Calculated properties

1. PbTh (I4$_{1}$/amd, no. 141): GGA-PBEsol near-Fermi-level density of states (DOS, window half-width ≈ 0.2 eV) 0.989 states/eV per atom, Fermi velocity averaged over the Fermi surface 3.866 10⁵ m/s
2. CoGe (Pm$\bar{3}$m, no. 221): revPBE near-Fermi-level density of states (DOS, window half-width ≈ 0.2 eV) 0.563 states/eV per atom, spin polarisation of the electronic states near the Fermi level -27.34 %, maximum spin magnetic moment on a single atom 0.810 μ_B
3. In$_{3}$Mg (I4/mmm, no. 139): MS2 near-Fermi-level density of states (DOS, window half-width ≈ 0.2 eV) 0.428 states/eV per atom, Fermi velocity averaged over the Fermi surface 12.37 10⁵ m/s
4. Cd$_{2}$SbCl (P3m1, no. 156): GGA-PBE near-Fermi-level density of states (DOS, window half-width ≈ 0.2 eV) 0.203 states/eV per atom, Fermi velocity averaged over the Fermi surface 4.148 10⁵ m/s
5. Nb$_{4}$Cr$_{2}$C$_{3}$ (P$\bar{3}$m1, no. 164): PW91 (remark: doubtful) near-Fermi-level density of states (DOS, window half-width ≈ 0.2 eV) 0.665 states/eV per atom
6. InBSb$_{2}$ (R3m, no. 160): AM05 near-Fermi-level density of states (DOS, window half-width ≈ 0.2 eV) 0.220 states/eV per atom
7. Nb3Sb (Pm-3n), +2% biaxial strain in the (111) plane: optB88-vdW near-Fermi-level density of states (DOS, window half-width ≈ 0.2 eV) 0.637 states/eV per atom
8. NbNBr (Pmn2$_{1}$, no. 31): r2SCAN+D3(BJ) near-Fermi-level density of states (DOS, window half-width ≈ 0.2 eV) 0.420 states/eV per atom
9. NiZr$_{2}$ (I4/mcm, no. 140): GGA-PBE near-Fermi-level density of states (DOS, window half-width ≈ 0.2 eV) 1.013 states/eV per atom
10. hexagonal close-packed Nb: GGA-PBE near-Fermi-level density of states (DOS, window half-width ≈ 0.2 eV) 1.404 states/eV per atom, Fermi velocity averaged over the Fermi surface 4.581 10⁵ m/s, energy relative to the face-centred cubic (fcc) structure -27.41 meV per atom
11. hcp Ir (P6$_{3}$/mmc, no. 194), 5 GPa: r2SCAN meta-GGA near-Fermi-level density of states (DOS, window half-width ≈ 0.2 eV) 1.128 states/eV per atom
12. PtSnVSe$_{6}$ (P3m1, no. 156): rev-vdW-DF2 near-Fermi-level density of states (DOS, window half-width ≈ 0.2 eV) 0.367 states/eV per atom, spin polarisation of the electronic states near the Fermi level 70.23 %, maximum spin magnetic moment on a single atom 1.422 μ_B
13. ZrSi$_{2}$C$_{3}$ (P3m1, no. 156): r2SCAN+rVV10 near-Fermi-level density of states (DOS, window half-width ≈ 0.2 eV) 0.292 states/eV per atom
14. VSnS3Se (P3m1): DFT-LDA (remark: doubtful: the average over energy may be far from the value at the Fermi level itself, and can even change the other way) near-Fermi-level density of states (DOS, window half-width ≈ 0.2 eV) 0.296 states/eV per atom
15. Cd2GeZnSe4 (Amm2), at 6 GPa: r2SCAN+D3(BJ) near-Fermi-level density of states (DOS, window half-width ≈ 0.2 eV) 0.119 states/eV per atom
16. BiAgLi$_{2}$ (F$\bar{4}$3m, no. 216), +1.5% [001] uniaxial strain, lateral dimensions fixed: r2SCAN+D4 near-Fermi-level density of states (DOS, window half-width ≈ 0.2 eV) 0.022 states/eV per atom
17. PdAuSn8 (C222), +1.5% biaxial strain in the (100) plane: WC (remark: doubtful) near-Fermi-level density of states (DOS, window half-width ≈ 0.2 eV) 0.427 states/eV per atom
18. SbFeO3 (R3m): DFT-LDA near-Fermi-level density of states (DOS, window half-width ≈ 0.2 eV) 0.674 states/eV per atom, spin polarisation of the electronic states near the Fermi level -69.87 %, maximum spin magnetic moment on a single atom 2.160 μ_B
19. WNbS$_{4}$, 2D sheet: r2SCAN meta-GGA near-Fermi-level density of states (DOS, window half-width ≈ 0.2 eV) 0.408 states/eV per atom
20. L10 FeNi (P4/mmm): GGA-PBEsol near-Fermi-level density of states (DOS, window half-width ≈ 0.2 eV) 0.637 states/eV per atom, Fermi velocity averaged over the Fermi surface 4.525 10⁵ m/s, spin polarisation of the electronic states near the Fermi level -30.54 %, maximum spin magnetic moment on a single atom 2.518 μ_B [measured: FeNi (alloy, Fm-3m): ordered moment = 2.6 μB (for Fe, neutron diffuse scattering)]
21. Ir$_{3}$Ru$_{7}$ (P3m1, no. 156): GGA-PBEsol near-Fermi-level density of states (DOS, window half-width ≈ 0.2 eV) 0.795 states/eV per atom
22. antiperovskite SnCo$_{3}$C: DFT-LDA near-Fermi-level density of states (DOS, window half-width ≈ 0.2 eV) 1.028 states/eV per atom, spin polarisation of the electronic states near the Fermi level 9.91 %, maximum spin magnetic moment on a single atom 0.292 μ_B
23. AlTa$_{3}$ZrC$_{5}$ (R3m, no. 160), under uniaxial strain of -1.5% in the [0001] direction: DFT-LDA near-Fermi-level density of states (DOS, window half-width ≈ 0.2 eV) 0.227 states/eV per atom, total energy per atom referenced to zero strain 3.599 meV per atom, uniaxial stress (tension positive) -7.016 GPa
24. IrNaSi$_{3}$ (I4mm, no. 107): GGA-PBE near-Fermi-level density of states (DOS, window half-width ≈ 0.2 eV) 0.362 states/eV per atom
25. Hf$_{2}$CN (R$\bar{3}$m, no. 166), +3% (11$\bar{2}$0) biaxial strain: r2SCAN meta-GGA near-Fermi-level density of states (DOS, window half-width ≈ 0.2 eV) 0.227 states/eV per atom, Fermi velocity averaged over the Fermi surface 8.994 10⁵ m/s, mean in-plane stress σ$_{∥}$ (positive = tensile) 16.09 GPa
26. Bi$_{2}$O$_{3}$ (P4$_{2}$/mcm, no. 132): revTPSS near-Fermi-level density of states (DOS, window half-width ≈ 0.2 eV) 0.059 states/eV per atom
27. HgPt$_{3}$ (Pm$\bar{3}$m, no. 221), +1.6% (111) biaxial strain: DFT-LDA near-Fermi-level density of states (DOS, window half-width ≈ 0.2 eV) 0.921 states/eV per atom, Fermi velocity averaged over the Fermi surface 4.067 10⁵ m/s, total energy per atom referenced to zero strain 4.208 meV per atom, mean in-plane stress σ$_{∥}$ (positive = tensile) 2.977 GPa
28. ordered ZrS$_{0.5}$Se$_{1.5}$ (P3m1, no. 156), at the lattice parameters of Mo$_{2}$SSe$_{3}$: PBE+D3(BJ) near-Fermi-level density of states (DOS, window half-width ≈ 0.2 eV) 0.645 states/eV per atom
29. VTi$_{5}$C$_{4}$ (P$\bar{3}$m1, no. 164): PBE+SOC near-Fermi-level density of states (DOS, window half-width ≈ 0.2 eV) 0.426 states/eV per atom
30. TaPb$_{2}$RuO$_{6}$ (Fm$\bar{3}$m, no. 225): GGA-PBE near-Fermi-level density of states (DOS, window half-width ≈ 0.2 eV) 0.337 states/eV per atom, spin polarisation of the electronic states near the Fermi level -80.71 %, maximum spin magnetic moment on a single atom 0.759 μ_B
31. NbS$_{2}$, 2D sheet, biaxially strained in plane by +3%: GGA-PBE near-Fermi-level density of states (DOS, window half-width ≈ 0.2 eV) 0.664 states/eV per atom
32. TaTiCN (P4/mmm, no. 123): GGA-PBEsol near-Fermi-level density of states (DOS, window half-width ≈ 0.2 eV) 0.340 states/eV per atom, Fermi velocity averaged over the Fermi surface 7.990 10⁵ m/s